Compound & Space group & System & Theory & Remark & Result & measured \\
\hline
delta-titanium nitride & - & - & DFT (PBE) & - & volume 9.6 Å³/atom & volume = 9.51 Å³/atom (diffraction) \\
orthorhombic TiTaW$_{2}$ & Cmm2 & - & PET-OMat-S (machine-learned potential) & - & lowest optical phonon at the zone centre (negative if imaginary) 67.71 cm⁻¹ & - \\
alpha-tungsten trioxide & P4/nmm & (110) in-plane biaxial strain of -1.5% & MACE-MPA-0 (machine-learned potential) & without LO-TO splitting & highest zone-center phonon frequency 1016 cm-1 & - \\
tetragonal PbSnO$_{2}$Se & I4mm & pressurized to 9 GPa & DFT (PBE) & - & theoretical band gap 0.00 eV & - \\
monoclinic TiMoN$_{2}$O$_{2}$ & C2/m & ε$_{biax}$ = +1% in the (010) plane, all other strains zero & DFT (PBEsol) & - & theoretical smallest direct gap 1.579 eV & - \\
MgZnO2 & R3m & - & DFT (PBE) & - & lattice constant a 3.270 Å; lattice constant c 15.91 Å; density 4.114 g/cm³; mean distance to the nearest neighbour 1.991 Å; shortest distance from O to its first shell of neighbours 1.985 Å; longest distance from O to its first shell of neighbours 2.012 Å & - \\
rocksalt cadmium sulfide & - & - & DFT (PBE) & - & volume 20.6 Å³/atom & CdS (F-43m): volume = 24.81 Å³/atom (diffraction) \\
Ge2InScTe5 & P3m1 & - & rev-vdW-DF2 & - & volume 29.2 Å³/atom & - \\
hexagonal VSiC$_{2}$ & P6$_{3}$mc & - & PET-OMAD-S (machine-learned potential) & - & formation energy 0.08 eV/atom & - \\
C15 CaAl2 & Fd-3m & - & DFT-LDA & doubtful: it includes the strain energy of another functional's geometry & formation energy -0.37 eV/atom & formation enthalpy = -100 kJ/mol \\
cubic MoMn$_{2}$Si & Fm$\bar{3}$m & - & DFT (PBEsol) & - & bulk modulus 285 GPa & - \\
trigonal SrCdZnAs$_{2}$ & P3m1 & (0001) in-plane biaxial strain of +2% & SevenNet-l3i5 (machine-learned potential) & - & lowest optical phonon at the zone centre (negative if imaginary) 58.74 cm⁻¹ & - \\
trigonal ordered In$_{0.5}$Ga$_{0.5}$N & P3m1 & (0001) in-plane biaxial strain of +2% & DFT (PBEsol) & without LO-TO splitting & highest zone-center phonon frequency 627 cm-1 & - \\
Co5Pt2Cu & P3m1 & - & DFT (PBEsol) & - & lattice constant a 2.596 Å; lattice constant c 16.44 Å; density 12.95 g/cm³; mean distance to the nearest neighbour 2.488 Å; shortest distance from Co to its first shell of neighbours 2.397 Å; longest distance from Co to its first shell of neighbours 2.639 Å & - \\
NiAgCu2 & P21/m & -1% biaxial strain in the (010) plane & PET-MAD-S 1.6 (machine-learned potential) & - & volume 12.6 Å³/atom & - \\
SnGeSe2 & R-3m & - & DFT (PBEsol) & without LO-TO splitting & highest zone-center phonon frequency 157 cm-1 & - \\
monoclinic HfMoN & Pm & - & DFT (PBEsol) & - & density of states within about 0.4 eV of the Fermi level 0.488 states/eV per atom & - \\
tetragonal ScInAlN$_{3}$ & I4mm & - & DFT (PBE) & - & formation energy -0.78 eV/atom & - \\
cubic PtTi & Pm$\bar{3}$m & in the unit cell of NiTi & DFT (PBEsol) & - & density of states within about 0.2 eV of the Fermi level 1.215 states/eV per atom; mean Fermi velocity 4.605 10⁵ m/s & - \\
PbSnTe2 & Pmma & -1% biaxial strain in the (001) plane & PET-OMat-S (machine-learned potential) & - & energy relative to the unstrained cell 1.137 meV/atom; mean in-plane stress, positive in tension -0.519 GPa & - \\
cubic niobium nitride (NbN) & Fm$\bar{3}$m & - & MACE-MPA-0 (machine-learned potential) & - & shear modulus (Hill average) 63.72 GPa; Young's modulus (Hill average) 179.8 GPa; elastic constant C11 635.3 GPa; elastic constant C12 184.8 GPa; elastic constant C44 17.07 GPa; Poisson's ratio (Hill average) 0.411 & shear modulus = 165 GPa (Voigt average of elastic constants measured by neutron scattering), Young's modulus = 360 GPa (cubic, 298 K), C11 = 608 GPa (295 K, neutron scattering), C12 = 134 GPa (295 K, neutron scattering), C44 = 117 GPa (295 K, neutron scattering), Poisson's ratio = 0.26 (sound velocity) \\
rhombohedral ordered MnZr$_{0.5}$Ti$_{0.5}$O$_{3}$ & R3 & - & DFT-LDA & - & density 5.372 g/cm³; mean distance to the nearest neighbour 1.968 Å; lattice constant a 5.133 Å; lattice constant c 14.02 Å; mean distance from the Zr site to its 6 nearest neighbours 2.100 Å & - \\
SnSb$_{2}$Te$_{4}$ & - & sheet, strained +0.8% along both in-plane axes & DFT (PBE) & - & theoretical band gap 0.58 eV & - \\
trigonal ZrMo$_{3}$C$_{2}$N$_{2}$ & P$\bar{3}$m1 & (11$\bar{2}$0) in-plane biaxial strain of +1% & PET-OMAD-S (machine-learned potential) & - & energy relative to the unstrained cell 4.068 meV/atom; mean in-plane stress, positive in tension 5.850 GPa & - \\